Task: estimate the DFT-PBEsol result for Li5Pd (P-62m).
Answer: mean atomic volume 15.7 Å³ per atom

Task: estimate the DFT-PBEsol result for B4Ca2Co4NO (Cmmm, no. 65) (+2.4% uniaxial strain along [100]).
Answer: mean atomic volume 10.2 Å³ per atom

Task: estimate the DFT-PBEsol result for Ge2Pt2Rh (P-3m1, no. 164).
Answer: mean atomic volume 16.3 Å³ per atom

Q: What does DFT-r2SCAN give for CrV3Zr2 (R-3m, no. 166)?
A: The mean atomic volume is 16.1 Å³ per atom.

Q: What does DFT-PBEsol give for HfO2 (Pca2_1, no. 29) (+2% biaxial strain in the (100) plane)?
A: The mean atomic volume is 11.3 Å³ per atom.
Experimentally, unstrained HfO2 (P21/c) has a volume of 11.53 Å³/atom (diffraction).

Q: What does DFT-r2SCAN give for Al2CaSSe3 (Ccc2, no. 37)?
A: The mean atomic volume is 24.6 Å³ per atom.

Q: What does PET-MAD-S 1.6 (machine-learned potential) give for ScInTeS5 (P1)?
A: The mean atomic volume is 28.2 Å³ per atom.

Task: estimate the PBEsol+D3(BJ) result for zincblende BeSe (F-43m, no. 216) (at 5 GPa).
Answer: mean atomic volume 15.5 Å³ per atom

Q: What does vdW-DF3-opt2 give for BiSb3SeTe5 (Pm, no. 6)?
A: The mean atomic volume is 32.2 Å³ per atom.

Task: estimate the DFT-HSE06 result for MgSeTeZn (Cc, no. 9).
Answer: mean atomic volume 27.9 Å³ per atom

Q: What does PET-OMat-S (machine-learned potential) give for SrPdAuSi2 (F222)?
A: The mean atomic volume is 19.4 Å³ per atom.

Task: estimate the MACE-MPA-0 (machine-learned potential) result for Sn2PbSi (I-42d) (-1% uniaxial strain along [110]).
Answer: mean atomic volume 32.6 Å³ per atom

Q: What does DFT-r2SCAN give for SnZnZr2 (I4/mmm, no. 139)?
A: The mean atomic volume is 20.2 Å³ per atom.

Q: What does HSE06+D3(BJ) give for HfPt2Se5Te (Cm, no. 8)?
A: The mean atomic volume is 22.5 Å³ per atom.

Q: What does DFT-PBEsol give for NiRu5 (P-6m2, no. 187) (+1.2% uniaxial strain along [1-100])?
A: The mean atomic volume is 13.0 Å³ per atom.

Q: What does r2SCAN+D3(BJ) give for CdMg3SeTe3 (R3m, no. 160) (at 2 GPa)?
A: The mean atomic volume is 30.4 Å³ per atom.

Task: estimate the SCAN+rVV10 result for CoIrSc2 (Fm-3m, no. 225).
Answer: mean atomic volume 16.0 Å³ per atom

Q: What does HISS give for tetragonal GeP?
A: The mean atomic volume is 17.4 Å³ per atom.
Measurements on GeP (C2/m) find a volume of 20.75 Å³/atom (90 K, diffraction).

Task: estimate the DFT-r2SCAN result for As3Ba (C2/m, no. 12) (+0.8% biaxial strain in the (001) plane).
Answer: mean atomic volume 28.3 Å³ per atom

Task: estimate the DFT-r2SCAN result for AlHf2 (P6_3/mmc, no. 194).
Answer: mean atomic volume 19.7 Å³ per atom

Task: estimate the optB88-vdW result for MoPtW2 (Pmmm, no. 47).
Answer: mean atomic volume 16.0 Å³ per atom

Task: estimate the MACE-MPA-0 (machine-learned potential) result for AgNbRu3Ti (Amm2, no. 38).
Answer: mean atomic volume 15.4 Å³ per atom

Task: estimate the DFT-HSE06 result for Zn4SeS2Te (Cm) (+1.2% uniaxial strain along [100]).
Answer: mean atomic volume 23.0 Å³ per atom

Q: What does DFT-HSE06 give for TiTaNbAl9 (Fmm2)?
A: The mean atomic volume is 15.7 Å³ per atom.

Q: What does MACE-MPA-0 (machine-learned potential) give for TiCr2 (Fd-3m)?
A: The mean atomic volume is 13.5 Å³ per atom.
Experimentally, TiCr2 (P63/mmc) has a volume of 14.05 Å³/atom (diffraction).

Task: estimate the PET-OMat-S (machine-learned potential) result for Ru5Si (Cmmm).
Answer: mean atomic volume 13.7 Å³ per atom

Task: estimate the SG4 result for NaLi2Sb (R3m).
Answer: mean atomic volume 24.3 Å³ per atom

Q: What does DFT-PBEsol give for HMg2Sb (P4/nmm, no. 129)?
A: The mean atomic volume is 17.6 Å³ per atom.

Task: estimate the DFT-HSE06 result for Cs2NiO2 (I4/mmm, no. 139).
Answer: mean atomic volume 26.9 Å³ per atom

Q: What does AM05 give for CdPb2Se4Sn (R3m, no. 160) (+1.6% uniaxial strain along [0001])?
A: The mean atomic volume is 27.1 Å³ per atom.

Task: estimate the DFT-PBEsol result for B19 IrW (+0.8% biaxial strain in the (001) plane).
Answer: mean atomic volume 14.9 Å³ per atom
As measured, unstrained IrW (Pmma) has a volume of 14.78 Å³/atom (diffraction).

Task: estimate the DFT-PBEsol result for KAcSnPbSe4 (I-4m2).
Answer: mean atomic volume 29.6 Å³ per atom